3R-MoS2 (R3m) by DFT-LDA → computed band gap 0.70 eV
(010)-oriented Al₄TiW surface (Amm2), 9.6 Å film by DFT-LDA → computed band gap 0.00 eV
(112̄0)-oriented Cd₂STe₂Zn surface (P3m1), 6.5 Å film by GGA-PBEsol → computed band gap 1.58 eV
HfN₃TiZr (Fmm2) by RPBE → computed band gap 0.00 eV
(112̄0)-oriented wurtzite CdTe surface, 11.7 Å film by r²SCAN → computed band gap 1.93 eV; vs measured: CdTe (wurtzite, P63mc): band gap 1.53 eV (nanostructure, micro-photoluminescence)
In3AlGa2Se6, sheet by GGA-PBE → computed band gap 1.90 eV
fluorite CdF2 (Fm-3m), (111) surface, 15.8 Å film by HSE06@PBE → computed band gap 5.04 eV; vs measured: bulk CdF2 (Fm-3m): band gap 8.0 eV (approximate value)
CdI2-type Cl₂Mg by GGA-PBEsol → computed band gap 5.37 eV; vs measured: Cl2Mg (R-3m): band gap 9.2 eV
AlSb (I-4m2), (100) surface, 5.5 Å film by DFT-LDA → computed band gap 0.00 eV; vs measured: bulk AlSb (cubic, F-43m): band gap 1.62 eV (298 K)
InAl6 (C2/m), (100) surface, 9.4 Å film by GGA-PBE → computed band gap 0.00 eV
(001)-oriented GeSi₂ surface (C2/m), 13.5 Å film, hydrogen-capped by HSE06@PBE → computed band gap 1.37 eV
InRbTe₂, (101) film, about 8 Å thick, with K for the outermost Rb by HSEsol → computed band gap 2.09 eV
(110)-oriented C surface (Fd3̄m), 18.9 Å film, hydrogen-capped by GGA-PBEsol → computed band gap 1.99 eV; vs measured: bulk C (diamond, Fd-3m): band gap 5.45 eV
(100)-oriented Br₄F₂Mg₃ surface (I4/mmm), 15.4 Å film by GGA-PBEsol → computed band gap 3.47 eV
(112̄0)-oriented AgIn surface (P6̄m2), 8.1 Å film by r²SCAN → computed band gap 0.00 eV
Ga2TeSe (R3m), sheet, 2 layers by HSE06@PBE → computed band gap 1.58 eV; vs measured: GaTe0.5Se0.5 (alloy, monoclinic, C2/m): band gap 1.8 eV (nanostructure, photoluminescence)
ordered W₀.₅Mo₀.₅O₂ (Cm) by HSEsol → computed band gap 1.42 eV
(100)-oriented CSiTi₂ surface (Imm2), 7.3 Å film by DFT-LDA → computed band gap 0.00 eV
(112̄0)-oriented AsAu₂La₂Sn surface (P6̄m2), 7.0 Å film by GGA-PBE → computed band gap 0.00 eV
Sc5In3N8 (Cmm2) by r²SCAN → computed band gap 1.82 eV
Mg₃S₂Te (P31m) by MS2 → computed band gap 2.91 eV
AuPd, (11-20) film, about 8 Å thick, with Ag for the outermost Au by GGA-PBEsol → computed band gap 0.00 eV
YCu (Pm-3m), (110) surface, 12.1 Å film by GGA-PBEsol → computed band gap 0.00 eV; vs measured: bulk YCu (B2 (CsCl type), Pm-3m): band gap 0 eV (a metal, no gap)
ordered W₀.₅Mo₀.₅S₂ (Pm), sheet, 2 layers by optB88-vdW → computed band gap 1.22 eV; vs measured: W0.5Mo0.5S2 (alloy, P63/mmc): optical gap 1.87 eV (1 layer, reflectance contrast at room temperature)